Simulation summary

Crystal  Space group  System  measured  Functional  Remark  Computed lowest direct bandgap [eV]
Ga2TeSe  R3m  sheet, 1 layer  GaTe0.5Se0.5 (alloy, monoclinic, C2/m): band gap = 1.8 eV (nanostructure, photoluminescence)  HSE06@PBE  -  1.921
lead difluoride(111) surface  Fm-3m  10.2 Å thin film  bulk PbF2 (Fm-3m): band gap = 5.84 eV (298 K, reflectance)  HSE06@PBE  -  5.671
PdPtS2(100) surface  P2/m  15.3 Å thin film  -  HSEsol  doubtful: the step to a band edge, which was taken from another method's bands, may not hold here  1.145
Al2AsSb  P-4m2  (100) surface, 14.8 Å film  -  DFT-PBE  -  1.069
zinc(II) oxide  -  -  band gap = 3.4 eV (wurtzite, 300 K)  PBEsol+D3  -  0.846
ordered GeS0.5Se0.5  Pmc2_1  isolated sheet, 1L nanosheet  bulk GeS0.5Se0.5 (alloy, Pnma): smallest direct gap = 1.38 eV (polarised absorption and photoreflectance)  rev-vdW-DF2  -  1.384
AgGaS2  -  (110) film, about 8 Å thick (on the ordered crystal's own axes), with Te for the outermost S  -  DFT (LDA)  -  1.560
layered perovskite LiLaTiO4  -  -  -  HSE06+D3(BJ)-ATM  -  4.042
GaAl2Sb3  -  (11-20) film, about 9 Å thick ({110} on the underlying cubic axes)  -  HSE06@PBE  -  1.658
2H-SnS2  P-3m1  sheet, 2 layers  bulk SnS2 (P-3m1): smallest direct gap = 2.88 eV (optical measurement)  HSE06@PBE  -  2.539
tantalum(V) oxide(110) surface  Cmmm  14.9 Å thin film  bulk Ta2O5 (Amm2): band gap = 4.0 eV (powder, diffuse reflectance)  DFT-PBEsol  -  2.801
Ga6TeSe3S2  Cm  -  -  r²SCAN+rVV10  -  1.313